PET-MAD-S 1.6 (machine-learned potential) gives orthorhombic ordered Mg0.25Zn0.75S (Amm2) a volume of 20.3 Å³ per atom.

MACE-MPA-0 (machine-learned potential) predicts that monoclinic MnFe4Ni11 (Cm) (biaxially strained by +1.2% in the (010) plane) has a volume of 11.4 Å³ per atom.

PET-OMat-S (machine-learned potential) gives hcp Y (biaxially strained by +2.4% in the (0001) plane) a volume of 33.9 Å³ per atom. In the lab, unstrained Y (P63/mmc) shows a volume of 33.18 Å³/atom (diffraction).

GGA-PBEsol predicts that monoclinic V2W3 (C2/m) (+3.6% [001] uniaxial strain) has a volume of 14.8 Å³ per atom.

rSCAN predicts that tetragonal ordered Sn0.5Ge0.5S (P4/mmm) has a volume of 22.1 Å³ per atom.

DFT-LDA gives hexagonal Zr6FeTe2 (P-62m) a volume of 20.0 Å³ per atom.

GFN1-xTB (tight binding) gives monoclinic Nb2W2Se7Te (Cm) (biaxially strained by +3% in the (100) plane) a volume of 19.2 Å³ per atom.

r2SCAN meta-GGA predicts that bcc W has a volume of 15.7 Å³ per atom. In experiments on it, the volume is 15.85 Å³/atom (diffraction).

GGA-PBEsol gives rhombohedral V2CO (R-3m) (pressure: 3 GPa) a volume of 8.9 Å³ per atom.

DFT-LDA predicts that zincblende AlAs has a volume of 22.4 Å³ per atom. Experiment gives it a volume of 22.67 Å³/atom (diffraction).

WC gives AuCu3-type YSn3 (Pm-3m) a volume of 25.2 Å³ per atom.

GGA-PBEsol gives rocksalt MgO a volume of 9.4 Å³ per atom. Experiment gives it a volume of 9.44 Å³/atom (diffraction).

PET-OMat-S (machine-learned potential) predicts that delafossite PtCoO2 (-4.5% [11-20] uniaxial strain) has a volume of 10.2 Å³ per atom.

GGA-PBE predicts that Tb3Fe2Cd (Fd-3m) has a volume of 22.5 Å³ per atom.

DFT-LDA predicts that cubic LiAgO (F-43m) has a volume of 11.9 Å³ per atom.

GGA-PBE predicts that orthorhombic W2SO9 (Cmmm) (pressure: 6 GPa) has a volume of 13.0 Å³ per atom.

GGA-PBEsol predicts that trigonal Cu2InGaO4 (P-3m1) has a volume of 12.2 Å³ per atom.

optB88-vdW predicts that monoclinic W2MoS3Se3 (Cm) (biaxially strained by -1.5% in the (001) plane) has a volume of 19.6 Å³ per atom.

DFT-LDA predicts that FeSe (Pnma) has a volume of 13.2 Å³ per atom. In experiments on FeSe (P4/nmm), the volume is 19.65 Å³/atom (293 K, diffraction).

GGA-PBE predicts that tetragonal CoNi4Si10 (I4/mmm) has a volume of 13.3 Å³ per atom.

GGA-PBEsol predicts that AuSn8Sb (C222) has a volume of 27.3 Å³ per atom.

GGA-PBEsol gives OsTcO6 (P4/mmm) a volume of 13.0 Å³ per atom.

GGA-PBEsol gives tetragonal Cu4BN2Cl (P4/mmm) a volume of 11.8 Å³ per atom.

GGA-PBEsol gives MgLa6Al (P4/mmm) a volume of 30.3 Å³ per atom.